First-principles data

Task: estimate the PBEsol result for Mn incorporated on the vanadium sublattice in Pt₄V [C2/m, #12] (1 in 6).
Answer: density of states within about 0.4 eV of the Fermi level 1.125 states/eV per atom, spin polarisation near the Fermi level -0.62 %, net spin moment of the cell 1.998 μB and largest spin moment on one atom 3.295 μB

Task: estimate the r2SCAN result for the (100) surface plane of Mn₂BaGe₂ [I4/mmm, #139] (4.0 Å film).
Answer: work function 3.04 eV

Task: estimate the PBEsol result for Li incorporated on the Si sublattice (site 2 of 3) in Nb₅Si₃ [Fmmm, #69] (1 in 12).
Answer: density of states within about 0.4 eV of the Fermi level 0.401 states/eV per atom

Task: estimate the r2SCAN result for RhLiK₂F₆ [Fm3̄m, #225].
Answer: formation energy -2.70 eV/atom

Task: estimate the r2SCAN+rVV10 result for the (101̄0) surface plane of Al₃Ga₂CuY₃ [P6̄2m, #189] (6.0 Å film).
Answer: surface energy 1.61 J/m2

Q: What does r2SCAN+rVV10 give for Pd₃Sb₂ [Ibam, #72]?
A: The formation energy is -0.44 eV/atom.

Q: What does PBEsol give for the (112̄0) surface plane of LuLi₂KSb₂ [P3̄m1, #164] (11.5 Å film)?
A: The surface energy is 0.55 J/m2.

Task: estimate the PET-MAD-S 1.6 (machine-learned potential) result for SnCSi8 [Cm].
Answer: bulk modulus 89 GPa

Task: estimate the r2SCAN result for a (112̄0)-oriented slab of PtY₂Te (about 12 Å thick (on the ordered crystal's own axes), with Ir for the outermost Pt) (remark: doubtful: the average over energy may be far from the value at the Fermi level itself, and can even change the other way).
Answer: density of states within about 0.2 eV of the Fermi level 0.378 states/eV per atom

Task: estimate the r2SCAN result for ordered Ba₃.₅Sr₀.₅IrS₆ [R32, #155].
Answer: density 5.125 g/cm³, mean distance to the nearest neighbour 2.690 Å, lattice constant a 11.85 Å, lattice constant c 14.54 Å, mean distance from Ba to its 6 nearest neighbours 3.187 Å and mean distance from Sr to its 6 nearest neighbours 2.946 Å

Task: estimate the PBEsol result for Sb incorporated on the Te sublattice in ordered AgAlSe₁.₅Te₀.₅ [C2, #5] (1 in 4).
Answer: substitution energy 1.47 eV

Q: What does PBEsol give for Ge incorporated on the B sublattice (site 1 of 2) in GaB₄P₅ [Imm2, #44] (1 in 12)?
A: The substitution energy is 1.86 eV.

Q: What does HSE06 give for ZnPd₂CoSc₄ [R3̄m, #166]?
A: The density of states within about 0.2 eV of the Fermi level is 0.452 states/eV per atom.

Q: What does PBEsol+DMFT give for Ni₃MnPd [Imm2, #44]?
A: The largest lasting moment of a d shell in the paramagnet is 3.491 μB and the largest instantaneous moment of a d shell is 3.662 μB.

Task: estimate the HSEsol result for GeI₂ [P6₃mc, #186].
Answer: theoretical band gap 2.53 eV
In the lab, GeI2 (P-3m1) shows a band gap of 2.59 eV (optical measurement).

Task: estimate the r2SCAN+D3(BJ)-ATM result for the (100) surface plane of Ga₂Zn₂Y [I4/mmm, #139] (6.1 Å film) (remark: doubtful: the cells may differ in a second way, such as a distortion that only some of them made, so their differences needn't come from the stated change).
Answer: surface energy 1.34 J/m2

Q: What does r2SCAN give for Hf substituting for Nb (14-fold site) in Nb3N [Pnma] (1 in 24)?
A: The density of states within about 0.4 eV of the Fermi level is 0.498 states/eV per atom.

Q: What does M06-SX give for vanadium incorporated on the Si sublattice in alpha-quartz SiO₂ [P3₂21, #154] (1 in 9)?
A: The theoretical widest gap near the Fermi level is 3.772 eV, the theoretical gap between filled and empty levels is 3.772 eV, the net spin moment of the cell is 1 μB and the largest spin moment on one atom is 0.961 μB.
In experiments on undoped SiO2 (α-quartz, P3121), the band gap is 8.9 eV.

Task: estimate the r2SCAN+rVV10 result for I substituting for Te (site 3 of 3) in ZrMoSeTe3 [P3m1] (1 in 12).
Answer: lattice constant a 3.669 Å, lattice constant c 13.92 Å, mean distance from the doped site to its 3 nearest neighbours 2.962 Å and change in volume per atom 0.210 %

Q: What does HSE06 give for the (010) surface plane of AuSrSbSe₃ [P2₁/m, #11] (6.0 Å film) (remark: doubtful: it includes the strain energy of another functional's geometry)?
A: The surface energy is 0.40 J/m2.

Q: What does PBEsol give for WTa₂B₂ [P4/mbm, #127]?
A: The formation energy is -0.72 eV/atom.

Q: What does LDA give for Au₆GeBi₂ [P3̄m1, #164] (remark: doubtful: it includes the strain energy of another functional's geometry)?
A: The formation energy is 0.03 eV/atom.

Q: What does r2SCAN give for a neutral Mn antisite on the Te site (7-fold site) in MnK₆Te₄ [P6₃mc, #186] (44-atom cell)?
A: The largest shift of a host atom is 0.372 Å.

Task: estimate the PBEsol result for Cs₂GeBr₄ClI [I4mm, #107].
Answer: bulk modulus 11 GPa

Q: What does r2SCAN give for MgCd2Te2Se [P1]?
A: The volume is 32.4 Å³/atom.

Task: estimate the PBEsol result for Ag₃AuBa₃ [C2/m, #12].
Answer: bulk modulus 30 GPa

Q: What does PBEsol give for Ga₄Co₅Cr [P4/mmm, #123]?
A: The elastic constant C13 is 185.8 GPa, the elastic constant C33 is 239.2 GPa, the elastic constant C44 is 130.2 GPa, the largest spin moment on one atom is 1.427 μB, the Poisson's ratio (Hill average) is 0.327 and the longitudinal speed of sound in a polycrystal is 5.863 km/s.

Q: What does MS1 give for a two-dimensional crystal of GaS [C2/m, #12] (1 layer)?
A: The electron affinity is 3.23 eV.

Q: What does HSEsol+SOC give for MoV₂Ti [F4̄3m, #216]?
A: The theoretical band gap is 0.00 eV.

Task: estimate the PET-OMAD-S (machine-learned potential) result for Br incorporated on the S sublattice (next to 3 Mg and 3 Pb) in Pb₃Mg₂S₃Se₂ [C2/m, #12] (1 in 9).
Answer: substitution energy 0.02 eV

Q: What does r2SCAN give for V8CrW3 [C2/m]?
A: The volume is 13.8 Å³/atom.

Task: estimate the PBEsol+DMFT result for RhNaS₂ [P3̄m1, #164].
Answer: largest lasting moment of a d shell in the paramagnet 0.021 μB and largest instantaneous moment of a d shell 1.158 μB